First-principles data

At the PBE level, GaBP2 [P3m1] (remark: doubtful) shows a static permittivity of 11.1.

According to PBE, BaYbPBr [R3m] has a static permittivity of 15.0.

According to PBE, ordered InAl0.5Ga0.5O3 [R3] has a static permittivity of 14.8.

According to PBEsol, ordered Mg0.5Cd0.5Sn0.5Ge0.5O3 [R3] has a static permittivity of 14.4.

At the PBE level, ScInN2 [Pmmn] shows a static permittivity of 48.1.

At the PBEsol level, fluorite-type magnesium fluoride shows a static permittivity of 9.5. Experimentally, MgF2 (P42/mnm) has a static permittivity of 5.1.

According to PBEsol, ordered K0.75Rb0.25NaTe [P-43m] has a static permittivity of 7.5.

At the PBE level, SnGe2O6 [C2] shows a static permittivity of 6.9.

At the r2SCAN level, zinc blende silver bromide shows a static permittivity of 6.4. Measurements on AgBr (Fm-3m) find a static permittivity of 12.5 (295 K).

According to PBEsol, ordered Mg0.5Zn0.5SnO3 [R3] has a static permittivity of 12.7.

At the r2SCAN+D3(BJ) level, K2S3 [Cmc21] shows a static permittivity of 6.6.

At the PBE level, Ga6PN5 [P31m] (remark: doubtful) shows a static permittivity of 12.4.

According to PBE, ScAlO3 (scandium aluminate) [R-3] has a static permittivity of 16.5.

At the PBEsol level, MgGeO2 [Pm] shows a static permittivity of 19.1.

According to PBE, HfTiZr2O8 [C222] has a static permittivity of 24.7.

At the PBEsol level, A-type lutetia [P-3m1] shows a static permittivity of 20.6. Experiment gives Lu2O3 (Ia-3) a static permittivity of 12.9 (293 K, at 0.5 to 1.5 MHz).